Computed values

r²SCAN predicts that an alpha-GeTe(112̄0) slab [R3m] (film 12.7 angstroms in thickness) (remark: doubtful: it includes the strain energy of another functional's geometry) has a surface formation energy of 0.28 J/m². GGA-PBEsol gives a monoclinic Bi₃SbS₃Te₃(010) slab [Cm] (film 6.3 angstroms in thickness) a calculated band gap of 0.84 eV. TPSS gives a neutral C antisite on the Al site (4-fold site) in rhombohedral Al₄C₃ (28-atom simulation cell, -1.5% equibiaxial strain parallel to (0001)) (remark: doubtful: the moment doesn't fit the electron count, so bands are partly filled on this k-mesh) a net spin magnetisation per cell of 0.896 μ_B and a maximum site-projected spin moment of 0.231 μ_B. HSEsol predicts that a two-dimensional structure of monoclinic Sn₂Hf₂Se₃S₅ [Cm] (2L) has a calculated band gap of 0.38 eV. r²SCAN gives a neutral O vacancy in MgZnO2 [R-3m] (under -3% of biaxial strain in the (0001) plane ({111} on the underlying cubic axes), 28-atom cell, from the pure elements) (remark: doubtful: it includes the strain energy of another functional's geometry) a formation enthalpy of 5.65 eV. PBE+D3(BJ) predicts that a hexagonal Cs₂GeCS(112̄0) slab [P6̄m2] (film 5.3 angstroms in thickness) (remark: doubtful) has a D(E) averaged from about 0.2 eV below to about 0.2 eV above EF of 1.047 states/eV per atom. r2SCAN+rVV10 predicts that monoclinic Ti₂TaSe₆ [C2/m] has a D(E) averaged from about 0.2 eV below to about 0.2 eV above EF of 0.409 states/eV per atom. revTPSS gives a rhombohedral AlP(0001) slab [R3̄m] (film 6.6 angstroms in thickness) a calculated band gap of 2.41 eV. When bulk AlP (F-43m) is measured, the band gap is 2.5 eV (4 K, excitonic edge of the indirect gap). DFT-LDA gives a wurtzite CdS(112̄0) slab (film 12.6 angstroms in thickness) a calculated direct gap Eg,dir of 1.786 eV. Experimentally, bulk CdS (P63mc) has a band gap of 2.42 eV (bulk). GGA-PBE gives a rhombohedral AlBAs₂(112̄0) slab [R3m] (film 9.3 angstroms in thickness) a VBM depth below vacuum of 4.92 eV. r²SCAN predicts that cubic AuAg₃Mg₄ [Im3̄m] has a formation enthalpy of -0.33 eV/atom. SCAN gives the (010) surface of ZnAs [Pbca] (11.0 Å film) a conduction band minimum below the vacuum level of 3.97 eV. revTPSS gives orthorhombic ordered Sn₀.₅Ge₀.₅O₂ [Cmmm] (remark: doubtful: it includes the strain energy of another functional's geometry) a formation enthalpy of -1.70 eV/atom. PET-OMat-S+D3(BJ) (machine-learned potential) predicts that orthorhombic Cd₂Y₂Cs₂Te₅Se [Amm2] has a Hill shear modulus of 15.04 GPa, a Young's modulus (Voigt–Reuss–Hill average) of 37.21 GPa, a highest Γ-point phonon frequency of the simulation cell of 182.2 cm⁻¹, a CsYCdSe₃–CsYCdTe₃ mixing energy (Cmcm endmembers as reference) of -0.973 meV atom⁻¹, a polycrystalline Poisson's ratio ν (Hill average) of 0.237 and a longitudinal wave velocity of the polycrystalline aggregate of 2.831 km/s. PBE+D4 gives cubic LaO [Fm3̄m] (remark: doubtful: it includes the strain energy of another functional's geometry) a formation enthalpy of -3.01 eV/atom. LDA (VWN) predicts that a zinc-blende GaP(110) slab [F4̄3m] (film 9.6 angstroms in thickness) (remark: doubtful: it includes the strain energy of another functional's geometry) has a surface formation energy of 1.00 J/m². Experiment gives it a surface energy of 1.9 J/m² (zinc-blende, (110) face). MACE-MPA-0 (machine-learned potential) predicts that a neutral Sn vacancy in orthorhombic SnAlAg₆ [Pmm2] (32-atom supercell, elemental reference states) has a formation enthalpy of 0.87 eV. GGA-PBEsol gives orthorhombic CrNiO₄ [Cmcm] a magnetic moment per atom of 0.33 μB per atom. SevenNet-0 (machine-learned potential) predicts that w-BN [P6₃mc] has an average volume per atom of 6.0 Å3/atom. When BN (F-43m) is measured, the volume is 5.91 Å³/atom (diffraction). PBE+D3(BJ) gives a two-dimensional structure of orthorhombic Sb₂SSeI₂ [Pmc2₁] (1L nanosheet) a VBM depth below vacuum of 6.04 eV. GGA-PBE predicts that a trigonal NbZrHfN₃(112̄0) slab [P3m1] (film 6.4 angstroms in thickness) has a surface formation energy of 2.43 J/m². GGA-PBEsol gives Pb substituting for Bi in Cu2GaBi [P-6m2] (1 in 8) an energy of substitution of 0.18 eV. DFT-LDA gives monoclinic NbWSi₄ [C2/m] a D(E) averaged from about 0.4 eV below to about 0.4 eV above EF of 0.269 states/eV per atom. HSE06@PBE gives O replacing F (site 3 of 3) in monoclinic ordered Cd₀.₂₅Mg₀.₇₅F₂ [C2/m] (12.5% O doping) a calculated energy of the lowest unoccupied state relative to the highest occupied state of 3.638 eV, a net spin magnetisation per cell of 1 μ_B and a maximum site-projected spin moment of 0.517 μ_B. r2SCAN+D3(BJ) gives Sb replacing Se in rhombohedral ordered CdS₀.₅Se₀.₅ [R3m] (14.3% Sb doping) a net spin magnetisation per cell of 1 μ_B and a maximum site-projected spin moment of 0.219 μ_B. SevenNet-0 (machine-learned potential) gives a hexagonal FeCo(112̄0) slab [P6̄m2] (film 4.9 angstroms in thickness) a surface formation energy of 2.62 J/m². GGA-PBEsol gives a delta-TiH₂(110) slab (film 4.6 angstroms in thickness) a surface formation energy of 1.86 J/m². SevenNet-0 (machine-learned potential) predicts that an orthorhombic WNb(010) slab [Cmmm] (film 6.8 angstroms in thickness) has a surface formation energy of 3.12 J/m². HSE03 gives a trigonal Sc₂CS(112̄0) slab [P3m1] (film 5.7 angstroms in thickness) a VBM depth below vacuum of 3.66 eV. GGA-PBEsol gives ferroelectric NbLiO₃ [R3c] (remark: doubtful: it includes the strain energy of another functional's geometry) a formation enthalpy of -2.64 eV/atom. Experimentally, NbLiO3 (R3c) has a formation enthalpy of -1342 kJ/mol (rhombohedral, powder, 298 K, oxide melt solution calorimetry with thermochemical cycle). PET-MAD-S 1.6 (machine-learned potential) predicts that tetragonal Ga₂TlNaTe₄ [I422] has a bulk modulus B of 24 GPa. GGA-PBEsol predicts that cubic perovskite MgKF₃ has an average volume per atom of 12.7 Å3/atom. Experimentally, it has a volume of 12.67 Å³/atom (diffraction).